C22H12S2 (P1): calculated and measured properties

Volume
- calculated, r²SCAN+rVV10: 10.15 Å³/atom
- calculated, rVV10: 10.25 Å³/atom
- expt.: 10.47 Å³/atom (93 K, diffraction)